Computed values

HSE06 run on hexagonal CaSrNBr (space group P6_3mc, #186), on the lattice of SrCaNI finished: computed smallest direct gap = 2.857 eV
r2SCAN run on orthorhombic Al3PAsSb (space group C222_1, #20) (remark: doubtful) finished: mean electron mass = 0.31 electron masses
LDA (VWN) run on tetragonal Ag2Sc3Mg (space group P4/mmm, #123) finished: density of states within about 0.2 eV of the Fermi level = 1.075 states/eV per atom
PBEsol run on Mg6Zn2N (space group Fm-3m) finished: bulk modulus = 56 GPa
r2SCAN run on HfZrV2Ge2 (space group P4mm) finished: density = 8.605 g/cm³, mean distance to the nearest neighbour = 2.637 Å, mean distance from Hf to its 5 nearest neighbours = 2.764 Å, mean distance from Zr to its 5 nearest neighbours = 2.765 Å
r²SCAN+D3(BJ) run on cubic NbO (space group Pm-3m, #221), at 5 GPa finished: density of states within about 0.2 eV of the Fermi level = 0.331 states/eV per atom
AM05 run on tetragonal LiAgSrGe2 (space group I-4m2, #119) finished: density of states within about 0.2 eV of the Fermi level = 0.339 states/eV per atom
r2SCAN run on cubic ZnCd3O4 (space group P-43m, #215), -0.5% biaxial strain in the (110) plane finished: energy relative to the unstrained cell = 0.291 meV/atom, mean in-plane stress, positive in tension = -0.616 GPa
PET-OMat-S (machine-learned potential) run on LaRhNi (space group Imma) finished: bulk modulus = 113 GPa
rev-vdW-DF2 run on cubic Ag2LiSi (space group Fm-3m, #225) finished: volume = 15 Å³ per atom
PBEsol run on K3SbTe3 (space group R3m) (remark: doubtful) finished: static permittivity = 10
PBEsol run on orthorhombic NiRh2Mg3 (space group Cmmm, #65) finished: lowest optical phonon at the zone centre (negative if imaginary) = 78.10 cm⁻¹, electron-phonon coupling constant λ = 0.140, electrons' mean free path at 300 K = 18.20 nm
PET-OMat-S (machine-learned potential) run on trigonal InNi9Sb2 (space group P-3m1, #164) finished: volume = 13 Å³ per atom
r²SCAN+SOC run on tetragonal YbRb2Cl4 (space group I4/mmm, #139) (remark: doubtful: it includes the strain energy of another functional's geometry) finished: energy of formation = -2.4 eV per atom
PBEsol0 run on monoclinic GeSe2O6 (space group P2_1/c, #14) finished: computed smallest direct gap = 6.548 eV [lab value: band gap 5.27 eV (powder, optical diffuse reflectance)]
BLYP run on tetragonal CdAg2GeO4 (space group I-4, #82) finished: density of states within about 0.2 eV of the Fermi level = 0.256 states/eV per atom